Computed values

RbCrV2O7 (space group P2/c) | hybrid DFT (HSE06) | calculated least direct gap 3.22 eV
Bi2O2S (space group Pnnm) | hybrid DFT (HSE06) | calculated least direct gap 1.94 eV
Sr2CuGaO3S (space group P4/nmm) | hybrid DFT (HSE06) | calculated least direct gap 2.06 eV [measured: band gap = 2.43 eV (powder, diffuse reflectance)]
MoBrCl₃ (space group C2/m) | hybrid DFT (HSE06) | calculated least direct gap 0.86 eV